When AlIr$_2$ReY$_4$CaH$_{24}$ [R3m, No. 160] is calculated with r²SCAN, the B$_0$ is 64 GPa.

When Ca2SnO4 (orthorhombic Pb2PtO4-type, Pbam) is measured, the bulk modulus is 125 GPa (300 K, high-pressure synchrotron powder XRD). We ran r²SCAN on Ca$_2$SnO$_4$ (calcium orthostannate) [P-62m, No. 189] and found that its B$_0$ is 131 GPa.

When La$_2$Ti$_4$O$_{11}$ (lanthanum titanium oxide) [P6$_3$, No. 173] is calculated with r²SCAN, the B$_0$ is 145 GPa.

We ran r2SCAN+rVV10 on NaSnTe$_2$ (sodium tin telluride) [R-3m, No. 166] and found that its B$_0$ is 34 GPa.

We ran r²SCAN on BePdSe$_2$ (beryllium palladium selenide) [P4$_2$/mmc, No. 131] and found that its B$_0$ is 85 GPa.

When MgSc$_5$Ti$_{13}$N$_{20}$ (magnesium scandium titanium nitride) [P1, No. 1] is calculated with r²SCAN, the B$_0$ is 252 GPa.

When Ba3As [C2/m] is calculated with r2SCAN+rVV10, the B$_0$ is 13 GPa.

We ran r2SCAN+U on CuTiF$_6$ (copper(II) hexafluorotitanate) [P-1, No. 2] and found that its B$_0$ is 23 GPa.

When Rh3B2 [R-3c] is calculated with r²SCAN, the B$_0$ is 246 GPa.

We ran r²SCAN on YGaC$_3$ (yttrium gallium carbide) [P6/mmm, No. 191] and found that its B$_0$ is 144 GPa.

We ran r2SCAN+rVV10 on MgInAlTe$_4$ (magnesium indium aluminum telluride) [I-4, No. 82] and found that its B$_0$ is 30 GPa.

We ran r²SCAN on TiZn$_2$GeN$_4$ [I-4, No. 82] and found that its B$_0$ is 179 GPa.

When PdNiCs$_4$SbP$_3$ [Imm2, No. 44] is calculated with r²SCAN, the B$_0$ is 17 GPa.

When RuMo2Te4 [P-1] is calculated with r2SCAN+rVV10, the B$_0$ is 47 GPa.

We ran r²SCAN on Ba$_2$PtSi (barium platinum silicide) [Cmcm, No. 63] and found that its B$_0$ is 46 GPa.

We ran r2SCAN+U on Cr$_5$Ho$_{13}$Sb$_6$O$_{42}$ [C2/m, No. 12] and found that its B$_0$ is 190 GPa.